ordered W0.5Mo0.5Al5 (P312, No. 149) by PET-OMat-S (machine-learned potential) -> single-crystal elastic constant C44 110.7 GPa, Poisson's ratio ν_H in the Hill approximation 0.214, longitudinal sound velocity v_l (polycrystalline) 7.488 km/s, speed of sound (shear waves, polycrystal) 4.516 km/s, elastic Debye temperature θ_D 597.7 K
Au (Fm-3m) by GGA-PBEsol -> single-crystal elastic constant C44 37.19 GPa, Poisson's ratio ν_H in the Hill approximation 0.432, longitudinal sound velocity v_l (polycrystalline) 3.305 km/s, speed of sound (shear waves, polycrystal) 1.141 km/s, elastic Debye temperature θ_D 150.3 K [experiment: C44 42 GPa (fcc), Poisson's ratio 0.42, longitudinal speed of sound 3.24 km/s (approximate), transverse speed of sound 1.18 km/s, Debye temperature 164 K (calorimetric, low temperature)]
NaCl-type LaSe by GGA-PBE -> single-crystal elastic constant C44 16.15 GPa, Poisson's ratio ν_H in the Hill approximation 0.302, longitudinal sound velocity v_l (polycrystalline) 4.186 km/s, speed of sound (shear waves, polycrystal) 2.231 km/s, elastic Debye temperature θ_D 243.0 K [experiment: Debye temperature 231 K (NaCl type, calorimetric, from specific heat at helium temperatures)]
Al4TeSe2S (P3m1) by PET-MAD-S 1.6+D3(BJ) (machine-learned potential) -> single-crystal elastic constant C44 8.53 GPa, Poisson's ratio ν_H in the Hill approximation 0.250
Gd2MnCoPb2 (P-4m2, No. 115) by MACE-MPA-0 (machine-learned potential) -> single-crystal elastic constant C44 9.06 GPa
Au2HgSiTe4 (I-42m, No. 121) by GGA-PBEsol -> single-crystal elastic constant C44 24.30 GPa, Poisson's ratio ν_H in the Hill approximation 0.369, longitudinal sound velocity v_l (polycrystalline) 3.120 km/s, speed of sound (shear waves, polycrystal) 1.421 km/s, elastic Debye temperature θ_D 153.0 K
GdTlSeTe (R3m, No. 160) by MACE-MPA-0 (machine-learned potential) -> single-crystal elastic constant C44 18.59 GPa, Poisson's ratio ν_H in the Hill approximation 0.249, longitudinal sound velocity v_l (polycrystalline) 2.748 km/s, speed of sound (shear waves, polycrystal) 1.588 km/s, elastic Debye temperature θ_D 163.3 K
Al3PSb2 (P3m1, No. 156) by GGA-PBEsol -> single-crystal elastic constant C44 24.95 GPa
Ba2Ag2CSe (P-6m2, No. 187) by PET-MAD-S 1.6 (machine-learned potential) -> single-crystal elastic constant C44 17.11 GPa
ScCu2PS2 (I4/mmm) by MACE-MPA-0 (machine-learned potential) -> single-crystal elastic constant C44 5.01 GPa, Poisson's ratio ν_H in the Hill approximation 0.384
ordered Sc0.5Ga0.5N (R-3m, No. 166) by SevenNet-0 (machine-learned potential) -> single-crystal elastic constant C44 86.04 GPa
VSiO4 (I41md, No. 109) by MACE-MPA-0 (machine-learned potential) -> single-crystal elastic constant C44 139.5 GPa, Poisson's ratio ν_H in the Hill approximation 0.278, longitudinal sound velocity v_l (polycrystalline) 9.841 km/s, speed of sound (shear waves, polycrystal) 5.454 km/s, elastic Debye temperature θ_D 865.2 K